First-principles data

revTPSS run on monoclinic strontium tin chloride (Sr2SnCl8) (C2/m) finished: calculated direct band gap = 2.194 eV
optB88-vdW run on monoclinic ordered Rb0.5K0.5Cu2Cl2I (Pm), +4.5% biaxial strain parallel to (100) finished: calculated direct band gap = 2.193 eV
HSE06 hybrid DFT run on rhombohedral ordered ScAuTe1.75Se0.25 (R3m) finished: calculated direct band gap = 0.862 eV
vdW-DF3-opt1 run on triclinic C4H10O (P1), under 6 GPa pressure finished: calculated direct band gap = 6.324 eV
r2SCAN0 run on cubic potassium tantalum nitride (KTaN2) (Fd-3m) finished: calculated direct band gap = 3.306 eV, median optical transition energy E_med = 6.997 eV; vs experiment: KTaN2 (Pbca): band gap = 2.5 eV (powder, diffuse reflectance)
HSE06 hybrid DFT run on ZnPbSSe (R3m) finished: calculated direct band gap = 1.247 eV
TASK run on tetragonal K2Na2PoTe (P4/nmm) finished: calculated direct band gap = 3.992 eV
HSE06@PBE run on Mo4SeTe7 (Pm) finished: calculated direct band gap = 1.214 eV